Calculated properties

1. Y3Fe5O12 in Ia-3d: PBE+U vL 6.87 km/s, speed of sound (shear) 3.68 km/s, T_Debye 532 K [lab value: longitudinal speed of sound 7.193 km/s (garnet, 293 K, Hill average of single-crystal elastic constants, ultrasonic pulse), transverse speed of sound 3.886 km/s (garnet, cubic, 293 K, Hill average of single-crystal constants, ultrasonic pulse), Debye temperature 472 K (garnet, powder, Fe at tetrahedral 24d site, from recoil-free fraction, Mössbauer absorption area)]
2. A15 triniobium germanide in Pm-3n, cubic: HSEsol formation energy -0.4 eV per atom
3. spinel mercury thiochromite: HSEsol formation energy -0.9 eV per atom
4. orthorhombic cuprous thiocyanate in Pbca, orthorhombic: r²SCAN0 lattice parameter a 6.660 Å, unit-cell edge length b 10.975 Å, lattice constant c 7.246 Å [lab value: a = 6.662, b = 10.994, c = 7.224 Å (diffraction, on the paper's own axes)]
5. wurtzite gallium mononitride: DFT-HSE06 calculated band gap Eg 3.2 eV [lab value: band gap 3.39 eV (2H, direct)]
6. NaCaB5O6(OH)6·5H2O in P-1: r²SCAN+rVV10 atomic volume 8 Å³/atom [lab value: volume 8.61 Å³/atom (diffraction)]
7. cubic diberyllium carbide in Fm-3m, cubic: rev-vdW-DF2 formation energy -0.3 eV per atom [lab value: formation enthalpy -28 kcal/mol (298 K)]
8. hcp osmium: RPBE vL 5.76 km/s, speed of sound (shear) 3.41 km/s, T_Debye 462 K [lab value: longitudinal speed of sound 5750 m/s (polycrystal, 293 K), transverse speed of sound 3340 m/s (hcp), Debye temperature 500 K (low-temperature value)]